r²SCAN+rVV10 run on monoclinic Ag₂BiSnTe₄ (silver bismuth tin telluride) (space group P2/m) finished: calculated bandgap energy = 0.00 eV
r2SCAN run on orthorhombic Ni-Ru-Ir compound NiRu₄Ir (space group Amm2) finished: calculated bandgap energy = 0.00 eV
HSE06 run on rhombohedral Li-Ca-Bi compound Li₄CaBi₂ (space group R-3m) finished: calculated bandgap energy = 1.01 eV
HSE06 run on cubic AlNbO₄ (aluminum niobium oxide) (space group F-43m) finished: calculated bandgap energy = 6.58 eV
r²SCAN+rVV10 run on Ne (space group Fm-3m) finished: calculated bandgap energy = 13.26 eV [experimental value: Ne (Fm-3m): band gap 21.58 eV (at an unstated temperature, by optical transmission, on a film)]
r2SCAN run on tetragonal Sr-Pd-Zn-Ga compound Sr₂PdZn₄Ga₃ (space group P-4m2) finished: calculated bandgap energy = 0.00 eV
r2SCAN run on Mo2Ni (space group I4/mmm) finished: calculated bandgap energy = 0.00 eV
HSE06 run on monoclinic Pb₃(BO₃)₂ (space group C2/m) finished: calculated bandgap energy = 3.75 eV